DFT results

HSE06+D3 run on Cl6 Ga1 Lu1 (C2) finished: volume = 27 Å^3/atom
DFT-PBEsol run on Sr2PtGe (R3m) finished: volume = 33 Å^3/atom
MACE-MPA-0 (machine-learned potential) run on Co1 H6 Na1 Pb1 (F-43m) finished: volume = 11 Å^3/atom
CHGNet 0.3.0+D3(BJ) (machine-learned potential) run on Ba1 Cu1 Sb1 (P6_3/mmc), biaxially strained by +1.5% in the (10-10) plane finished: volume = 28 Å^3/atom
DFT (r2SCAN) run on NiSi (Pmmn) finished: volume = 11 Å^3/atom [measured: NiSi (Pnma): volume = 12.15 Å³/atom (diffraction)]
PET-OMAD-S (machine-learned potential) run on Ta7Co (Pm-3), +1.5% biaxial strain in the (001) plane finished: volume = 17 Å^3/atom
PET-MAD-S 1.6 (machine-learned potential) run on Au1 Mg4 Pd3 (R-3m) finished: volume = 16 Å^3/atom
PET-OMat-S (machine-learned potential) run on Ag1 Bi1 Br6 Rb2 (Fm-3m), +1% [111] uniaxial strain finished: volume = 37 Å^3/atom
hybrid DFT (HSE06) run on Ag1 Sc1 Se2 (P3m1) finished: volume = 24 Å^3/atom
rigid-ion Morse (force field) run on LiNbO3-type magnesium metatitanate (R3c), +2.25% [1-100] uniaxial strain finished: volume = 10 Å^3/atom [measured: unstrained MgTiO3 (R-3): volume = 10.25 Å³/atom (diffraction)]
PET-OMat-S (machine-learned potential) run on Au1 Cd1 Ga2 (Cmcm) finished: volume = 20 Å^3/atom
AM05 run on H5 Na2 Sc1 (P4/mmm) finished: volume = 16 Å^3/atom
SevenNet-0 (machine-learned potential) run on SnTiF6 (Fm-3m) finished: volume = 20 Å^3/atom
DFT (r2SCAN) run on Hf1 Y5 Zn6 (Immm) finished: volume = 22 Å^3/atom
hybrid DFT (HSE06) run on Ba6 Bi3 S2 (I4/mmm) finished: volume = 44 Å^3/atom
DFT (r2SCAN) run on Cs2UO4 (I4/mmm), +2.25% biaxial strain in the (001) plane finished: volume = 21 Å^3/atom
SOGGA run on Al1 Nb2 Ta1 V2 (C2/m) finished: volume = 16 Å^3/atom
DFT (LDA) run on Cu5S4Te (I-4) finished: volume = 18 Å^3/atom
DFT (r2SCAN) run on Lu2 Nb1 O7 Y1 (Cmcm) finished: volume = 13 Å^3/atom
MACE-MPA-0 (machine-learned potential) run on FeIr4Mg3 (P4/mmm) finished: volume = 15 Å^3/atom
HISS run on Ba2IrAl (R3m) finished: volume = 37 Å^3/atom
DFT (r2SCAN) run on N5 Sc4 Y1 (I4/m) finished: volume = 12 Å^3/atom
DFT-PBEsol run on Al1 In2 Sb3 (C2/m) finished: volume = 25 Å^3/atom
DFT (r2SCAN) run on As2 Cr1 Cs1 S7 (C2) (remark: not the ground state) finished: volume = 28 Å^3/atom
hybrid DFT (HSE06) run on Ca1 Sb1 (P6_3/mmc), biaxially strained by +1.5% in the (0001) plane finished: volume = 33 Å^3/atom
hybrid DFT (HSE06) run on CrB-type tungsten monoboride, +1.6% [010] uniaxial strain finished: volume = 10 Å^3/atom [measured: unstrained WB (I41/amd): volume = 10.27 Å³/atom (diffraction)]
MACE-MPA-0 (machine-learned potential) run on AgCu2Bi4 (R-3m), at 6 GPa finished: volume = 23 Å^3/atom
rev-vdW-DF2 run on Mo1 Nb2 S8 Zr1 (P3m1) finished: volume = 20 Å^3/atom
vdW-DF2 run on Mo4 S3 Se1 Te4 (P3m1) finished: volume = 25 Å^3/atom
MACE-MPA-0 (machine-learned potential) run on ScZrSnN (P-6m2) finished: volume = 17 Å^3/atom
DFT (r2SCAN) run on EuMg5 (Cmmm) (remark: not the ground state) finished: volume = 25 Å^3/atom [measured: EuMg5 (P63/mmc): volume = 28.07 Å³/atom (diffraction)]
SG4 run on Pb3CdSe4 (I4/mmm), at 4 GPa finished: volume = 25 Å^3/atom